DFT results

wurtzite indium monophosphide, -0.8% equibiaxial strain in (112̄0) by DSH -> theoretical minimum direct band gap 1.478 eV; vs observed: InP (P63mc): band gap = 1.42 eV (nanostructure, 300 K, photoluminescence)
K₂GeClBr₃ (Immm) by DFT-HSE06 -> theoretical minimum direct band gap 1.750 eV